According to DFT-PBEsol, HgCd2S3 (P3m1, #156) (at the lattice parameters of HgZn2S3) has a ⟨d_NN⟩ of 2.389 Å and an average distance from the Cd site to its 4 nearest neighbors of 2.389 Å.

According to PET-OMat-S (machine-learned potential), ScZnSb (F-43m, #216) has a mean atomic volume of 22.8 Å3/atom.

According to DFT-r2SCAN, rhombohedral tetraaluminium tricarbide (R-3m, #166) (at 5 gigapascals) has a m_e* of 0.35 m_e.

According to DFT-PBEsol, SrPb (P4/mmm, #123) has a shear sound speed (polycrystalline) of 1.653 km/s and a θ_D from elastic constants of 170.9 K.

According to DFT (LDA), AlB2N2P (I-4m2, #119) (-3.6% [100] uniaxial strain, lateral dimensions fixed) has a m_e* of 0.31 m_e.

According to WC, RuO2 (P42/mnm) has an average DOS within approximately ±0.2 eV of the Fermi level of 0.557 states/eV per atom.

At the DFT-PBE level, NbSiC2 (P3m1, #156) shows an average DOS within approximately ±0.2 eV of the Fermi level of 0.605 states/eV per atom and a ⟨v_F⟩ of 2.934 10⁵ m/s.

According to DFT-PBEsol, Ti3VCN3 (P4mm, #99) has an elastic stiffness constant C33 of 637.5 GPa, an elastic stiffness constant C44 of 175.1 GPa, a ν_VRH of 0.228, an isotropic aggregate V_P of 10.04 km/s, a shear sound speed (polycrystalline) of 5.960 km/s and a θ_D from elastic constants of 937.3 K.

At the DFT-PBEsol level, hcp Cd (P63/mmc) shows an average DOS within approximately ±0.2 eV of the Fermi level of 0.221 states/eV per atom, a ⟨v_F⟩ of 13.49 10⁵ m/s, a direction-averaged ω_p of 8.045 eV, an ab-plane unscreened plasma frequency of 7.692 eV, a Drude plasma frequency for light polarized along c of 8.708 eV and a mean ρ_0 × λ over crystal directions of 11.78 10⁻¹⁶ Ω m².

According to rVV10, potassium lanthanum sulfide (R-3m, #166) (at 4.5 gigapascals) has a calculated min. direct gap of 2.564 eV.

At the GW (G₀W₀@PBE) level, calcium magnesium nitride (P-3m1, #164) shows a calculated min. direct gap of 3.179 eV. In experiments on it, the band gap is 3.2 eV (trigonal P-3m1, powder, 300 K, diffuse reflectance).

According to DFT-PBEsol, zincblende gallium monophosphide (F-43m, #216) ((001) biaxial strain, ε = -1.5%) has a mean atomic volume of 19.8 Å3/atom. Measurements on unstrained GaP (F-43m) find a volume of 20.24 Å³/atom (diffraction).

According to DFT (LDA), rocksalt yttrium monosulphide (Fm-3m, #225) has an elastic stiffness constant C44 of 26.49 GPa, a ν_VRH of 0.295, an isotropic aggregate V_P of 5.996 km/s, a shear sound speed (polycrystalline) of 3.232 km/s and a θ_D from elastic constants of 396.7 K. Measurements on YS (Fm-3m) find a C44 of 30 GPa, a Poisson's ratio of 0.284 (NaCl type, polycrystal), a longitudinal speed of sound of 5.794 km/s (single crystal, isotropic average of ultrasonic single-crystal elastic constants), a transverse speed of sound of 3.181 km/s (single crystal, isotropic average of ultrasonic single-crystal elastic constants) and a Debye temperature of 387 K (NaCl structure, from elastic constants).

According to rev-vdW-DF2, hcp Re (P63/mmc) (at 7.5 GPa) has an average DOS within approximately ±0.2 eV of the Fermi level of 0.786 states/eV per atom.

According to DFT-PBEsol, HgZn2S3 (I-4m2) has a m_e* of 0.11 m_e.

According to DFT-PBEsol, Cs2RbI3 (P-3m1, #164) has a low-frequency dielectric constant of 8.2.